Computed values

When NbSi8TiZr2 (space group Amm2, #38) is calculated with PET-OMAD-S (machine-learned potential), the min. optical phonon freq. at Γ (imag. as negative) is 154.3 cm^-1. We ran GGA-PBEsol on Al3O6Sc (space group R3, #146) (remark: without LO-TO splitting) and found that its maximum zone-center phonon frequency (no LO-TO splitting) is 710 cm^-1. We ran WC on zinc-blende BN (at 3 GPa) and found that its electron effective mass is 0.38 mₑ. We ran LAK on CN3TiW3 (space group P3m1, #156) (remark: doubtful: it includes the strain energy of another functional's geometry) and found that its formation energy per atom is -0.4 eV atom⁻¹. In the lab, Co (phase not stated) shows an ordered moment of 1.71 μB (for Co, net of 3d and 4s parts, neutron diffraction). We ran MS2 on Co (space group I4/mmm, #139) and found that its electronic density of states near the Fermi level (within about 0.2 eV) is 0.917 states/eV per atom, its average electron speed at the Fermi level is 4.810 10⁵ m/s, its spin polarization near the Fermi level is -69.47 % and its largest atomic spin magnetic moment is 1.897 μB. We ran PET-MAD-S 1.6+D3(BJ) (machine-learned potential) on Al2O3 (space group R3m, #160) (+2.4% uniaxial strain along [0001], other dimensions held) and found that its min. optical phonon freq. at Γ (imag. as negative) is 222.8 cm^-1. We ran HSE06@PBE on AlGaSSe (space group P3m1, #156) and found that its calculated direct band gap is 2.520 eV. We ran HSE06@PBE on AuSbSn2O6 (space group Pmm2) and found that its calculated direct band gap is 2.155 eV. In the lab, ZnSiO3 (R-3) shows a bulk modulus of 216 GPa (ilmenite, static compression XRD). When ilmenite-type ZnSiO3 (space group R-3) is calculated with PET-OMat-S (machine-learned potential), the bulk elastic modulus is 181 GPa. In experiments on unstrained BaMnSb2 (I4/mmm), the volume is 31.22 Å³/atom (diffraction). When BaMnSb2 (space group I4/mmm, #139) (+0.75% uniaxial strain along [110]) is calculated with MACE-MPA-0 (machine-learned potential), the volume is 31 A^3/atom. We ran GGA-PBEsol on OZn (space group P42/mmc, #131) and found that its min. optical phonon freq. at Γ (imag. as negative) is 26.29 cm^-1. We ran r²SCAN on Cr2O6PbSi (space group P4mm, #99) (on the lattice of PbCr2GeO6) and found that its net spin moment is 0.4 Bohr magnetons per atom. When IrPt3Si4 (space group Pm, #6) (+1.2% biaxial strain in the (010) plane) is calculated with SCAN, the electronic density of states near the Fermi level (within about 0.2 eV) is 0.227 states/eV per atom. When Cd3SeTe2 (space group P3m1, #156) (-2.4% uniaxial strain along [0001]) is calculated with DFT-LDA, the a is 4.486 Å, the lattice parameter c is 10.62 Å, the density is 6.023 g cm⁻³, the average distance from each atom to its closest neighbor is 2.686 Å, the shortest Se–neighbor distance in the first coordination shell is 2.597 Å and the distance from Se to its farthest first-shell neighbor is 2.670 Å. When GeNbS8SiY (space group I-4m2, #119) is calculated with MACE-MPA-0 (machine-learned potential), the volume is 22 A^3/atom. We ran PBEsol+SOC on Cu and found that its electronic density of states near the Fermi level (within about 0.2 eV) is 0.301 states/eV per atom and its average electron speed at the Fermi level is 10.97 10⁵ m/s.